Calculated properties

formula, space group, case, method, "calculated direct gap E_g,dir [eV]", measured
perovskite KMgF3, Pm-3m, -, HSE06@PBE, 9.761, -
In3GaP4, R3m, -, HSE06 hybrid DFT, 1.179, "In0.75Ga0.25P (P63mc): band gap = 1.6 eV (nanostructure, 10 K, photoluminescence assigned to band-to-band emission)"
Ba2SeS, P4/mmm, -, GW (G0W0@LDA), 3.074, -
InAlSb2, F-43m, -, PBE0, 1.981, -
BiNbO4, Cmmm, -, HSEsol, 2.197, "BiNbO4 (P-1): band gap = 3.36 eV (powder, diffuse reflectance)"
WSeTe, P6_3mc, "+2% uniaxial strain along [11-20], other dimensions held", HSE06@PBE, 1.808, -
beta-P4S5, -, +1.5% uniaxial strain along [001], PBE0, 4.103, -
Ge5Si7, Cm, -, GLLB-SC, 1.050, -